Ca₂PtO₄ (space group Cmmm, No. 65) by PBEsol -> reciprocal of the direction-averaged inverse hole effective mass 1.652 m₀, shear modulus (VRH average) 51.66 GPa, E_Hill 133.0 GPa, Poisson's ratio from the Hill-averaged bulk and shear moduli 0.287, polycrystalline longitudinal sound velocity 5.531 km s⁻¹
TiRu (space group Pnma, No. 62) by PET-OMat-S (machine-learned potential) -> atomic volume 15.1 Å³/atom; vs measured: TiRu (Pm-3m): volume 14.47 Å³/atom (diffraction)